Computed values

| crystal | symmetry | case | experiment | method | remark | result |
|---|---|---|---|---|---|---|
| rutile GeO2 | P42/mnm | - | C33 = 599.4 GPa (rutile structure, 298 K), C44 = 161.5 GPa (rutile structure, 298 K), Poisson's ratio = 0.26 (tetragonal, isotropic average), longitudinal speed of sound = 8.56 km/s (rutile, 293 K, Hill average of single-crystal elastic constants, ultrasonic pulse), transverse speed of sound = 4.9 km/s (rutile, 298 K), Debye temperature = 870 K (tetragonal) | GGA-PBEsol | - | elastic constant C33 534.7 GPa; elastic constant C44 141.1 GPa; Poisson's ratio (Hill average) 0.260; longitudinal speed of sound in a polycrystal 8.114 km/s; transverse speed of sound in a polycrystal 4.625 km/s; elastic Debye temperature 724.2 K |
| CuAuSn | I4/mmm | - | - | PET-OMAD-S (machine-learned potential) | - | bulk modulus 102 GPa |
| pyrite-type PdSb₂ | - | on the lattice of AuSb2 | - | LDA (VWN) | - | density of states within about 0.4 eV of the Fermi level 0.418 states/eV per atom |
| KO3Cl phase II | R3m | - | - | r2SCAN meta-GGA | doubtful | lattice constant c 8.341 Å |
| AlSrGeH | P3m1, trigonal | - | - | GGA-PBEsol | - | volume 19 Å³ per atom |
| antifluorite Rb₂O | Fm-3m, cubic | - | volume = 25.52 Å³/atom (diffraction) | GGA-PBEsol | - | volume 25 Å³ per atom |
| zinc-blende BeS | - | +0.5% uniaxial strain along [110] | unstrained BeS (F-43m): bulk modulus = 105 GPa | GGA-PBEsol | - | bulk modulus 97 GPa |
| PtS | P4₂/mmc, tetragonal | - | band gap = 0.64 eV (tetragonal, B17, polycrystal, thermal gap, p-type) | GGA-PBE | - | computed band gap 0.4 eV |
| ordered Na₀.₅Li₁.₅S | Pn-3m, cubic | - | - | PET-OMAD-S (machine-learned potential) | - | bulk modulus 36 GPa |
| ZrSiC₂ | R3m, rhombohedral | - | - | PBE0 | - | computed band gap 2.4 eV |
| Y2BiAs | P4/mmm | - | - | PET-OMAD-S (machine-learned potential) | - | transverse speed of sound in a polycrystal 2.353 km/s; elastic Debye temperature 258.8 K |
| zinc-blende GaAs | F-43m, cubic | +2.4% uniaxial strain along [110], other dimensions held | - | DFT-LDA | - | energy relative to the unstrained cell 5.278 meV/atom; uniaxial stress, positive in tension 3.237 GPa |
| ordered Ta₀.₅Nb₀.₅ZrN₂ | P-6m2, hexagonal | - | - | GGA-PBE | - | density of states within about 0.2 eV of the Fermi level 0.374 states/eV per atom |
| SrC₂-I | - | -1% uniaxial strain along [110] | unstrained SrC2 (tetragonal, I4/mmm): a = 4.11, c = 6.68 Å, density = 3.2 g/cm³ | r2SCAN meta-GGA | - | lattice constant a 4.088 Å; lattice constant c 6.817 Å; density 3.255 g/cm³; mean distance to the nearest neighbour 1.764 Å; shortest distance from Sr to its first shell of neighbours 2.781 Å; longest distance from Sr to its first shell of neighbours 2.975 Å |
| NbZrHf₂N₄ | I-4m2, tetragonal | - | - | GGA-PBEsol | - | elastic constant C33 645.4 GPa; elastic constant C44 116.6 GPa; Poisson's ratio (Hill average) 0.263; longitudinal speed of sound in a polycrystal 6.797 km/s; transverse speed of sound in a polycrystal 3.853 km/s; elastic Debye temperature 568.7 K |
| Al₂Os | I4/mmm, tetragonal | - | - | PET-OMAD-S (machine-learned potential) | - | bulk modulus 186 GPa |